carbon ditelluride (CTe2) (Pbcn)
functional: rVV10
average volume per atom: 33.7 Å^3/atom

C10H6Cl2N2S2 (P-1)
functional: DD-RSH-CAM
computed E_g: 4.88 eV

Al4BSb5 (I-4m2)
functional: PET-OMAD-S (machine-learned potential)
formation energy: 0.07 eV per atom

TlNiInF6 (P312), on the lattice of TlNiGaF6
functional: hybrid DFT (HSE06)
magnetic moment: 0.22 μB per atom

SrGeF (R-3m), +6.75% shear strain between [1-100] and [11-20]
functional: PET-MAD-S 1.6 (machine-learned potential)
strain energy E_s: 11.52 meV/atom
τ: 2.500 GPa

ZnLa2C2 (I4/mmm)
functional: WC
R(589 nm): 51.62 %
refractive index at 589 nm: 2.950
Im(ñ) at 589 nm: 2.965
refractive index at 193 nm: 1.842
Im(ñ) at 193 nm: 1.379

Pt4NiCu3 (P4/mmm), -1.5% uniaxial strain along [100]
functional: hybrid DFT (HSE06)
computed E_g: 0.00 eV

Ga2Si2S5O (Cm)
functional: DFT (PBEsol)
remark: doubtful
total (electronic + ionic) dielectric constant: 16.2

Ru3Co2NiAl2 (P4/mmm)
functional: PET-OMat-S (machine-learned potential)
formation energy: -0.15 eV per atom

Gd2Mn2O7 (C2/m)
functional: DFT (r2SCAN)
average volume per atom: 14.7 Å^3/atom

BaMgZnGa2 (C2)
functional: MACE-MPA-0 (machine-learned potential)
average volume per atom: 24.5 Å^3/atom

C2ZnN2Se2 (P2_1/c)
functional: r2SCAN+D3(BJ)
computed E_g: 2.87 eV

C5H5Cl3Hf (P21/m), at 1.5 GPa
functional: r2SCANh
computed minimum direct energy gap: 4.921 eV

Sr6LiMgIn4 (C2/m), -1.5% uniaxial strain along [100], other dimensions held
functional: DFT (r2SCAN)
electronic DOS in a window of about ±0.4 eV centered on the Fermi energy: 0.666 states/eV per atom

LaIr2In9 (P6/mmm)
functional: MACE-MPA-0 (machine-learned potential)
elastic stiffness coefficient c44: 25.68 GPa
Hill-averaged Poisson ratio: 0.378
v_L (polycrystal): 3.199 km/s
transverse acoustic velocity v_T in polycrystalline form: 1.419 km/s
θ_D from elastic constants: 165.1 K

Cu2CdSiS4 (I-42m)
functional: BLYP
computed E_g: 0.66 eV
measured: Cu2CdSiS4 (wurtz-stannite, Pmn21): band gap 2.45 eV (300 K, indirect)

Sc2AsSb (P4/mmm)
functional: AM05
electronic DOS in a window of about ±0.4 eV centered on the Fermi energy: 0.172 states/eV per atom

Hf2Sn (I4/mmm), -1.5% biaxial strain in the (001) plane
functional: DFT (r2SCAN)
strain along the (001) plane normal: 1.316 %

L10 NiFe (P4/mmm), -1.5% uniaxial strain along [100]
functional: DFT (PBEsol)
remark: not the ground state
average volume per atom: 10.5 Å^3/atom
measured: unstrained NiFe (P4/mmm): volume 11.49 Å³/atom (diffraction)

In2B2Al3As7 (R3m)
functional: PET-OMat-S (machine-learned potential)
elastic stiffness coefficient c44: 33.66 GPa
Hill-averaged Poisson ratio: 0.279
calculated Vickers hardness (empirical relation): 5.198 GPa
v_L (polycrystal): 4.981 km/s
transverse acoustic velocity v_T in polycrystalline form: 2.757 km/s
θ_D from elastic constants: 324.2 K

PuAl2 (Cmmm)
functional: DFT (PBEsol)
average volume per atom: 18.2 Å^3/atom

CaTiIrAl (F-43m)
functional: DFT (PBEsol)
remark: doubtful
electron effective mass m*: 0.38 m_e

Pb4SnSe3Te2 (I4mm), -1% biaxial strain in the (001) plane
functional: GFN1-xTB (tight binding)
average volume per atom: 26.4 Å^3/atom

AsS (P63mc)
functional: HSE06+D3(BJ)
average v_F: 4.535 10⁵ m/s